First-principles data

A (100) slab of TiZrO4 in #119 (5.9 Å thick film) was studied in PBEsol (remark: doubtful: it includes the strain energy of another functional's geometry), where its surface energy γ equals 0.8 J/m2.
Within PBE, NbTaC2 in #187 (remark: without LO-TO splitting) is found to have a highest optical phonon frequency at Γ of 677 1/cm.
Within PBEsol, the (110) surface of SnSiO4 in C2221 (15.3 Å film) is found to have a surface energy γ of 0.5 J/m2.
GaInTe5 in #82 was studied in r2SCAN, where its average volume per atom equals 34 Å³ per atom.
A (100) slab of IrTiO4 in #65 (9.6 Å thick film) was studied in PBE, where its work function equals 5.9 eV.
A (11-20) slab of MoP in #187 (11.2 Å thick film) was studied in PBEsol, where its electronic density of states near the Fermi level (within about 0.2 eV) equals 0.720 states/eV per atom.
A neutral vacancy on the nitrogen sublattice in WC-type NbN in #187 (supercell of 36 atoms, under nitrogen-rich conditions) was studied in MACE-MPA-0 (machine-learned potential), where its defect formation enthalpy ΔHf equals 3.3 eV.
Within vdW-DF-cx, CoSBr in #59 is found to have an electronic density of states near the Fermi level (within about 0.2 eV) of 0.295 states/eV per atom.
A (001) slab of B1 AlAs (10.5 Å thick film) was studied in PBEsol+SOC, where its calculated electronic band gap equals 0.0 eV. As measured, bulk AlAs (zincblende, F-43m) has a band gap of 2.13 eV (300 K).
A (100) slab of CoSc3C4 in #71 (8.4 Å thick film) was studied in LDA, where its electronic density of states near the Fermi level (within about 0.2 eV) equals 0.602 states/eV per atom.
Ti3HfO8 in #121 was studied in PBEsol (remark: doubtful: the cell and its end members may not have kept one structure), where its formation energy referenced to the P42/nmc phases of HfO2 and TiO2 equals -9.887 meV per atom.
Within PBE, CdBaO2 in #123 is found to have a calculated electronic band gap of 0.0 eV.
A (11-20) slab of SrHfSbBi in #160 (8.5 Å thick film) was studied in optB88-vdW, where its IP equals 3.9 eV.
Within PBE, a neutral interstitial lithium atom in ZrHfO4 in #7 (24-atom simulation cell) is found to have a max. displacement of host atoms of 0.189 Å.
A slab model of the (100) surface of SnCu2Ag (about 9 Å thick, orientation given in the ordered crystal's axes, with aluminum in place of the outermost tin) was studied in PBE, where its electronic density of states near the Fermi level (within about 0.2 eV) equals 0.372 states/eV per atom.
A (111) slab of CaF2-type NiSi2 (18.7 Å thick film) was studied in PBEsol, where its work function equals 4.6 eV. In the lab, NiSi2 (Fm-3m) shows a work function of 5.03 eV.
Within PBE, the (110) surface of ZrSiO4 in I41/amd (4.7 Å film) is found to have an E_vac − E_CBM of 3.9 eV.
Within HSE06@PBE, a neutral vacancy on the fluorine sublattice in fluorite-type BaF2 (24-atom simulation cell) is found to have a calculated max. energy gap near EF of 6.660 eV, a calculated energy gap between occupied and unoccupied states of 0.974 eV and a max. atomic spin moment ms of 0.024 Bohr magnetons. Measurements on undoped BaF2 (Fm-3m) find a band gap of 10.6 eV (probably a direct gap, at 298 K, by two-photon absorption).
Within PBEsol, Al2GaInScN5 in #8 is found to have a ΔEf of -1.0 eV atom⁻¹.
Within PBE, a slab model of the (001) surface of Al2Ni (~12 Å thick ({001} of the parent tetragonal lattice), outermost Al replaced by Ge) is found to have a mean NN distance of 2.562 Å, a distance between the outermost atomic planes of 11.00 Å and a substituent–host NN distance in the slab of 2.667 Å.
Cd2Hg3ZnTe6 in Cm was studied in SevenNet-l3i5 (machine-learned potential), where its ΔEf equals -0.3 eV atom⁻¹.
Sb8Se5S7 in #6 was studied in r²SCAN+D3(BJ) (remark: doubtful: it includes the strain energy of another functional's geometry), where its formation energy referenced to the Pnma phases of Sb2Se3 and Sb2S3 equals 2.551 meV per atom.
Within PET-OMat-S (machine-learned potential), NiCsCl3 in #194 is found to have an average volume per atom of 28 Å³ per atom. In the lab, it shows a volume of 25.93 Å³/atom (100 K, diffraction).
Within r2SCAN, the (100) surface of GaAl4Sb5 in Imm2 (6.5 Å film) is found to have an IP of 5.0 eV.
Within PBE, As substituting for S (site 7 of 7) in W2Mo2S7Te in P1 (1 in 14) is found to have a calculated energy gap between occupied and unoccupied states of 0.000 eV.
SnInAg in #156 was studied in LDA (remark: doubtful: it includes the strain energy of another functional's geometry), where its ΔEf equals 0.1 eV atom⁻¹.
Ru3CoNb2Ti2 in #69 was studied in WC (remark: doubtful: it includes the strain energy of another functional's geometry), where its formation energy referenced to the P4/mmm phases of TiNbRu2 and TiNbCo2 equals -0.657 meV per atom.
The (0001) surface of corundum-type Ti2O3 in R-3c (9.3 Å film) was studied in CHGNet 0.3.0 (machine-learned potential), where its surface energy γ equals 0.7 J/m2.
Within PBE, the (100) surface of Cd5Se4Te in I-4m2 (6.7 Å film) is found to have a mean NN distance of 2.660 Å, a film thickness (nucleus to nucleus) of 5.067 Å and a shortest nearest-neighbor distance of 2.626 Å.
A (11-20) slab of hexagonal close-packed Y (5.4 Å thick film) was studied in rev-vdW-DF2, where its work function equals 3.1 eV. Experiment gives Y (P63/mmc) a work function of 3.07 eV (thermionic).
Within PET-OMat-S (machine-learned potential), a neutral vacancy on the silicon sublattice (next to 3 C) in Si4C3Ge in #38 (32-atom supercell, elemental reference states) is found to have a defect formation enthalpy ΔHf of -0.4 eV.
A (010) slab of GaIn3Sb4 in #8 (9.3 Å thick film) was studied in LDA, where its IP equals 4.7 eV.